First-principles data

At the HSE12+SOC level, La$_{2}$PtN$_{2}$ in I4/mmm shows a calculated band gap of 0.19 eV.

According to HSE06+D3(BJ), Se-site As (site 5 of 6) in TaW$_{3}$S$_{2}$Se$_{6}$ in Pm (1 of 12 replaced) has a substitution energy of 1.65 eV.

At the PBEsol level, the (100) face of BaNiSi in P4/nmm (film thickness 10.0 Å) shows a work function of 2.75 eV.

According to SCAN+rVV10, rock-salt GaAs in Fm$\bar{3}$m has a density of states within about 0.4 eV of the Fermi level of 0.487 states/eV per atom.

According to r²SCAN+SOC, Nb$_{2}$Rh$_{9}$Zn in P4/mmm has a density of states within about 0.4 eV of the Fermi level of 0.800 states/eV per atom.

According to PBEsol, In$_{6}$GaP$_{3}$As$_{4}$ in R3m has a bulk modulus of 61 GPa.

According to LDA, Ge4SSe3 in Pm has a calculated widest gap near the Fermi level of 0.896 eV and a calculated gap between filled and empty levels of 0.896 eV. When GeS0.25Se0.75 (alloy, Pnma) is measured, the band gap is 1.27 eV (nanostructure, diffuse reflectance).

At the r2SCAN level, Rb$_{2}$PdH$_{2}$ in I4/mmm shows a volume of 23.7 Å³/atom.

At the PBEsol level, a neutral P antisite on the Ru site in CoRuP$_{2}$ in P2$_{1}$/m (32-atom supercell, referenced to the pure elements) shows a formation energy of 2.44 eV.

At the rev-vdW-DF2 level, an ultrathin sheet of Mo3ReS10W in Cm (2 layers) shows a work function of 4.15 eV.

According to PBEsol, K3InBr4 in I4/mmm has a hole mass (harmonic mean over directions) of 0.378 m_e, a shear modulus (Hill average) of 7.63 GPa, a Young's modulus (Hill average) of 19.90 GPa, an elastic constant C11 of 39.53 GPa and an elastic constant C12 of 5.57 GPa.

According to r²SCAN+D3(BJ)-ATM, O-site S in La$_{5}$Si$_{3}$O in Fmmm (1 of 4 replaced) has a substitution energy of 2.81 eV.

According to PBEsol, Ti-site Co (site 3 of 3) in Ti$_{4}$VO$_{8}$ in C2/m (1 of 8 replaced) has a density of states within about 0.4 eV of the Fermi level of 0.396 states/eV per atom, a spin polarisation near the Fermi level of -4.41 %, a net spin moment of the cell of 2.407 μB and a largest spin moment on one atom of 1.963 μB.

At the HSE06 level, Si-site Sn in SrTiSi$_{2}$O$_{7}$ in Cmcm (1 of 8 replaced) shows a calculated widest gap near the Fermi level of 4.922 eV and a calculated gap between filled and empty levels of 4.922 eV.

According to SG4, a neutral Pt monovacancy in La$_{4}$PtZn$_{3}$ in P4/mmm (32 atoms/cell) has a density of states within about 0.4 eV of the Fermi level of 0.962 states/eV per atom.

According to PBEsol, TiTa$_{2}$Mn$_{3}$ in P4/mmm has a density of states within about 0.4 eV of the Fermi level of 0.673 states/eV per atom, a spin polarisation near the Fermi level of -9.77 % and a largest spin moment on one atom of 0.179 μB.

At the PET-OMat-S (machine-learned potential) level, the (001) face of Mg$_{4}$PdBi in C2/c (film thickness 7.9 Å) shows a surface energy of 0.73 J/m2.

At the HSE06+D3(BJ) level, I-site Cl (1-fold site) in TeI$_{4}$ in P$\bar{1}$ (1 of 24 replaced) shows a calculated widest gap near the Fermi level of 2.153 eV and a calculated gap between filled and empty levels of 2.153 eV.

According to HSE06, Se-site I (site 2 of 2) in ZnIn$_{2}$S$_{2}$Se$_{2}$ in P1 (1 of 10 replaced) has a calculated widest gap near the Fermi level of 2.073 eV and a calculated gap between filled and empty levels of 0.000 eV.

According to PBEsol, Sc3BiC in R-3m has a density of states within about 0.4 eV of the Fermi level of 0.671 states/eV per atom.

According to HSE06, Cs2LiAgBr3Cl in P4mm has a volume of 34.8 Å³/atom.

According to r2SCAN, the (101) surface of Y5Pd4In in P4/mmm (6.9 Å film) has a surface energy of 1.40 J/m2.

According to EV93, the (010) face of HgZn$_{3}$SSe$_{3}$ in Cm (film thickness 10.0 Å) has an ionization energy of 5.32 eV.

At the PBEsol level, MgBeZn$_{2}$Te$_{4}$ in P3m1 (remark: without LO-TO splitting) shows a highest zone-center phonon frequency of 458 cm-1.

At the OFR2 level, IrPt$_{5}$Pd$_{4}$Si$_{5}$ in C2 (middle dopant pair) shows a density of states within about 0.4 eV of the Fermi level of 0.339 states/eV per atom.

According to r²SCAN+D3(BJ)-ATM, a free-standing 2D crystal of CuV$_{2}$F$_{12}$ in P$\bar{1}$ (2 monolayers) has an ionization energy of 8.26 eV.

At the r2SCAN level, SrReF$_{6}$ in Fm$\bar{3}$m (remark: doubtful) shows a hole mass (harmonic mean over directions) of 8.013 m_e.

At the HSE06 level, the (10$\bar{1}$0) face of MoVC$_{2}$ in P$\bar{3}$m1 (film thickness 7.4 Å) shows a density of states within about 0.2 eV of the Fermi level of 0.415 states/eV per atom.

At the BEEF-vdW level, V3Mo8 in C2/m (remark: doubtful: it includes the strain energy of another functional's geometry) shows a formation energy of -0.10 eV/atom.

At the HSE06 level, L12 MnPd$_{3}$ (remark: doubtful: it includes the strain energy of another functional's geometry) shows a formation energy of -0.50 eV/atom.

At the r²SCAN+rVV10 level, Ge$_{3}$Bi$_{2}$Te$_{6}$ in Cm shows a lattice constant a of 7.343 Å, a lattice constant b of 4.243 Å and a lattice constant c of 21.69 Å.

According to PET-OMat-S (machine-learned potential), the (10$\bar{1}$0) face of CoCuSn$_{6}$ in R$\bar{3}$ (film thickness 3.5 Å) has a surface energy of 0.51 J/m2.